Simulation summary

PBEsol run on marcasite FeTe2 finished: K_0 = 111 GPa
SevenNet-l3i5 (machine-learned potential) run on NbSiC2 [P63mc, No. 186] finished: K_0 = 179 GPa
SevenNet-0 (machine-learned potential) run on NbZr3O8 [Pmm2, No. 25] finished: K_0 = 141 GPa
SevenNet-l3i5 (machine-learned potential) run on Mg4CuGaO6 [P2/m, No. 10] finished: K_0 = 136 GPa
PBE+D3(BJ) run on wurtzite BeTe [P63mc] finished: K_0 = 62 GPa [measured: BeTe (zinc blende (B3), F-43m): bulk modulus = 66.8 GPa (powder, 300 K)]
PBEsol run on Te [Pmma, No. 51] finished: K_0 = 52 GPa [measured: Te (P3121): bulk modulus = 23 GPa (298 K, isothermal)]
PET-OMat-S (machine-learned potential) run on L12 LaPd3 finished: K_0 = 107 GPa
EAM (force field) run on MoAg [P21/m, No. 11] (remark: doubtful) finished: K_0 = 125 GPa
PET-OMat-S (machine-learned potential) run on BiRuO3 [R3c, No. 161] finished: K_0 = 144 GPa
SevenNet-l3i5 (machine-learned potential) run on Sc2CaZrO6 [R3, No. 146] finished: K_0 = 148 GPa
CHGNet 0.3.0 (machine-learned potential) run on Sr3TeO6 [R-3, No. 148] finished: K_0 = 95 GPa
MACE-MPA-0 (machine-learned potential) run on Fe2Co3Ni3 [P-4m2] finished: K_0 = 180 GPa